First-principles data

Crystal  Space group  Case  expt.  Method  Remark  Average volume per atom [Å3/atom]
hexagonal Hg1 Mg1 O2  P63/mmc  -  -  LAK  -  13.8
rhombohedral Ca3 S4 Sb2 Te2  R-3m  under biaxial strain of +1.5% in the (0001) plane  -  rVV10  -  27.4
trigonal Si1 Ta2  P-3m1  under biaxial strain of -1% in the (10-10) plane  -  HISS  -  17.3
tetragonal Al2 S4 Sr1  I422  under biaxial strain of -0.8% in the (110) plane  -  DFT-r2SCAN  -  23.4
monoclinic Hf1 Pt2 S2 Se4  C2/m  -  -  SCAN+rVV10  -  22.0
rhombohedral In1 S2 Sc1  R3m  under biaxial strain of -2.4% in the (0001) plane  -  BLYP  -  23.9
trigonal Mg1 Pb3 Se6 Sn2  P3m1  -  -  DFT-HSE06  -  27.2
monoclinic Ga2 In3 Sb5  Cm  -  -  DFT-PBEsol  -  32.1
Ga4PAsSb2  P-4m2  -  -  DFT (LDA)  -  24.2
cubic Al1 F6 Y1  Fm-3m  -  -  SevenNet-0 (machine-learned potential)  -  16.2
trigonal Al1 As2 Ga2 P1  P3m1  -  -  DFT-HSE06  -  22.0
orthorhombic Bi1 O2 S2 Sb1  Cmcm  -  -  r2SCANh  -  18.1
orthorhombic Al3 Co2 Cu3 Ni1 Zn3  Cmm2  -  -  DFT-PBEsol  -  12.0
rhombohedral Cd5 S2 Se2 Te1  R3m  -  -  PET-MAD-S 1.6 (machine-learned potential)  -  28.5
tetragonal Pt1 Rh1  I41/amd  -  -  WC  -  14.4
VTiTaO6  P42nm  -  -  MACE-MPA-0 (machine-learned potential)  -  11.3
cubic Al2 Mn1 V1  F-43m  -  -  SG4  -  12.6
tetragonal As8 Hf1 Zr5  I-4  -  -  DFT-HSE06  -  19.1
monoclinic Ag1 Bi1 In2 Ni1 Sb1  C2  -  -  MACE-MPA-0 (machine-learned potential)  -  22.6
rhombohedral S2 Se1 Te2 Zn5  R3m  -  -  DFT-r2SCAN  -  23.7
cubic Ru1 Sn1  Pm-3m  -  -  DFT-r2SCAN  -  16.5
orthorhombic Ba4 Cd3 Pt4 Zn1  Imm2  -  -  DFT-r2SCAN  -  28.1
WCo3Al2  P4/mmm  -  -  EAM (force field)  doubtful: it relaxed to a cell whose proportions differ from the given one's by over 8%  13.9
Al7N3Sb4  R3  -  -  DFT-HSE06  -  18.5
SnGe2Si5  P-42m  -  -  SG4  -  22.0
tetragonal Co6 Ta1 W1  P4/mmm  -  -  vdW-DF3-opt2  -  11.5
trigonal Nb2 Ru1  P-3m1  at p = 4 GPa  -  DFT-r2SCAN  -  16.1
CuAl2-type AgIn2  -  -  volume = 22.17 Å³/atom (diffraction)  DFT-r2SCAN  -  22.4
rhombohedral Br6 Sr1 Th1  R-3  under biaxial strain of -2% in the (0001) plane  -  DFT-r2SCAN  -  37.2
orthorhombic P1 S3 Tl1  Immm  -  volume = 24.65 Å³/atom (diffraction)  vdW-DF3-opt2  -  24.0
orthorhombic Mg1 O2 Zn1  Pmc21  -  -  r2SCAN+D3(BJ)-ATM  -  11.7
Sr2PbSiCl2  C2/c  -  -  DFT-r2SCAN  -  31.6